Na2Ga2As3 (P21/c): calculated and measured properties

### Volume
| source | value | notes |
|---|---|---|
| expt. | 22.81 Å³/atom | diffraction |
| r2SCAN | 22.76 Å³/atom | calculated |